When β-Ge3N4 (P63/m) (+2% biaxial strain in the (0001) plane, other dimensions held) is calculated with PBE, the mean in-plane stress, positive in tension is 7.990 GPa.
We ran PBE on Sn2N (#141) and found that its density of states within about 0.2 eV of the Fermi level is 0.415 states/eV per atom.
When a freestanding sheet of BiPSeTe2 is calculated with HSE03, the computed band gap is 0.91 eV.
We ran PBE on cubic KCdF3 and found that its lowest optical phonon at the zone centre (negative if imaginary) is -34.00 cm⁻¹, its mean electronic relative permittivity is 2.288, its long-wavelength refractive index (mean over directions) is 1.513 and its birefringence (extraordinary less ordinary index) is 0.000. Experiment gives KCdF3 (Pnma) a refractive index of 1.46 (at 589 nm).
We ran CHGNet 0.3.0+D3(BJ) (machine-learned potential) on GaAl2P2As (#44) (strained +3% in shear between [001] and [100]) (remark: without LO-TO splitting) and found that its top optical phonon is 351 cm-1.
When HfSi2C2Sn (#156) is calculated with PBEsol, the density is 6.678 g/cm³, the mean distance to the nearest neighbour is 2.124 Å, the lattice constant a is 3.233 Å, the lattice constant c is 20.73 Å and the mean distance from the Hf site to its 4 nearest neighbours is 2.788 Å.
We ran PBEsol on SnC (#186) (uniaxial strain ε = -1.6% along [1-100]) and found that its lattice constant a is 3.513 Å, its lattice constant c is 11.64 Å, its density is 6.908 g/cm³, its mean distance to the nearest neighbour is 2.161 Å, its shortest distance from C to its first shell of neighbours is 2.160 Å and its longest distance from C to its first shell of neighbours is 2.179 Å.
We ran PBE+U on Sr5Mn2BiO10 (I4/mmm) and found that its largest spin moment on one atom is 3.560 μB.
We ran LAK on Zn6WTeN8 (#6) and found that its volume is 12.9 Å³/atom.
We ran PBE on Al2MnNi (#123) (biaxially strained by -4.5% in the (100) plane) and found that its volume is 12.1 Å³/atom.
When GaAl2N3 (#8) (biaxially strained by -1% in the (001) plane) is calculated with PBE, the longest distance from Al to its first shell of neighbours is 1.916 Å and the strain normal to the (001) plane is 0.677 %.
We ran LDA on VFe (Pm-3m) (-1.5% biaxial strain in the (001) plane, other dimensions held) and found that its net moment is 0.34 μB/atom. When unstrained VFe (Pm-3m) is measured, the net moment is 0.41 μB/atom (roughly).